DFT results

compound; space group; case; functional; remark; result; observed
rhombohedral magnesium beryllium zinc telluride MgBeZn2Te4; #160; -; r2SCAN; without LO-TO splitting; highest zone-center phonon frequency 466 cm-1; -
LiAgZnSiSe4; I-4; -; r2SCAN; -; formation energy -0.70 eV/atom; -
Hg2Zn3S4Se; Imm2; -; LDA; -; volume 21.5 Å³/atom; -
tetragonal strontium silver platinum silicide SrAgPtSi2; #119; -; PBEsol; -; bulk modulus 105 GPa; -
LuInO3; P21/m; -; r2SCAN; -; mean distance from the In site to its 5 nearest neighbours 2.125 Å; -
MgCdHg3S5; R3m; -4.5% biaxial strain in the (10-10) plane; r²SCAN+SOC; -; calculated band gap 0.37 eV; -
monoclinic magnesium vanadium oxide MgV2O6; #12; +1.6% biaxial strain in the (001) plane, other dimensions held; DD-r²SCANH; doubtful: this method may have relaxed the cell to another structure than the given one; calculated band gap 5.25 eV; -
KAsF4; C2; +0.75% biaxial strain in the (001) plane; r²SCAN+D3(BJ)-ATM; -; "energy relative to the unstrained cell 0.172 meV/atom; mean in-plane stress, positive in tension 0.221 GPa"; -
alpha-SnSe; -; -; rVV10; -; volume 28.9 Å³/atom; SnSe (Fm-3m): volume = 27.27 Å³/atom (diffraction)
trigonal aluminum tungsten oxide Al2WO6; #162; -3.6% biaxial strain in the (0001) plane; PBEsol; -; volume 8.9 Å³/atom; -
orthorhombic strontium hafnium oxide SrHfO3; #63; -1.5% biaxial strain in the (001) plane; HSE06; -; calculated smallest direct gap 4.854 eV; SrHfO3 (Pnma): band gap = 6.1 eV (film, spectroscopic ellipsometry)
zinc blende CdS; #216; -0.5% biaxial strain in the (110) plane; HSE06; -; calculated smallest direct gap 1.895 eV; unstrained CdS (F-43m): band gap = 2.5 eV
monoclinic Ce2Co2Si3Ge3; #5; -; r2SCAN; -; "mean distance from Ge to its nearest neighbour 2.304 Å; mean distance from Si to its nearest neighbour 2.241 Å"; -
TiFe2Co2Au; Imm2; +2% biaxial strain in the (001) plane; PBEsol+SOC; doubtful; net magnetic moment 1.09 μB/atom; -
tetragonal W2Se5O; #139; -; PBEsol; -; volume 25.9 Å³/atom; -
rhombohedral CsSr2O6I; #146; -; PBEsol; -; formation energy -1.78 eV/atom; -
monoclinic Mg2Y2Cu2As3P; #8; -; r²SCAN+D3(BJ); -; calculated smallest direct gap 0.509 eV; -
monoclinic strontium ruthenium cadmium oxide Sr2RuCdO6; #12; -; PBEsol; -; lowest optical phonon at the zone centre (negative if imaginary) 74.52 cm⁻¹; -
CsCl-type KH; -; +2.4% biaxial strain in the (001) plane, other dimensions held; PBEsol; -; "energy relative to the unstrained cell 3.168 meV/atom; mean in-plane stress, positive in tension 1.206 GPa"; -
tetragonal magnesium cobalt germanide MgCoGe; #129; -; r²SCAN+rVV10; -; calculated band gap 0.00 eV; -
chalcopyrite MgGeP2; -; +1.5% shear strain between [100] and [001]; r2SCAN; -; lowest optical phonon at the zone centre (negative if imaginary) 114.8 cm⁻¹; -
monoclinic lead oxide Pb2O3; #14; +3% uniaxial strain along [100]; HSE06; -; calculated band gap 1.96 eV; -
hexagonal CaCN2; #194; -; PBEsol; -; calculated smallest direct gap 3.505 eV; -
monoclinic SrSnP2O8; #12; -; DD-RSH-CAM; -; calculated band gap 8.38 eV; SrSnP2O8 (phase not stated): optical gap = 3.76 eV (UV absorption edge, UV-Vis absorption)
Ca2In2S5; P-3m1; +0.8% biaxial strain in the (0001) plane; r²SCAN+D3(BJ); without LO-TO splitting; highest zone-center phonon frequency 419 cm-1; -
trigonal Sr2TeCl2; #164; -; WC; doubtful; hole mass (harmonic mean over directions) 0.746 m_e; -
δ-AuSn; P63/mmc; +2% uniaxial strain along [1-100]; r2SCAN; -; "density of states within about 0.2 eV of the Fermi level 0.321 states/eV per atom; mean Fermi velocity 11.83 10⁵ m/s; energy relative to the unstrained cell 1.574 meV/atom; uniaxial stress, positive in tension 1.026 GPa"; -
cubic Rb2SeI6; #225; -; PET-MAD-S 1.6 (machine-learned potential); -; "longitudinal speed of sound in a polycrystal 2.069 km/s; transverse speed of sound in a polycrystal 1.153 km/s; elastic Debye temperature 110.1 K"; -
BeZn3S4; R3m; -; PBEsol; -; calculated band gap 2.54 eV; -
Al4NP2As; Cm; -; N12; -; formation energy -0.47 eV/atom; -
orthorhombic gallium aluminum arsenide GaAl2As3; #21; -; GFN1-xTB (tight binding); -; lowest optical phonon at the zone centre (negative if imaginary) 55.67 cm⁻¹; -
WC-type NbN; -; -; OFR2; -; volume 10.8 Å³/atom; volume = 10.44 Å³/atom (diffraction)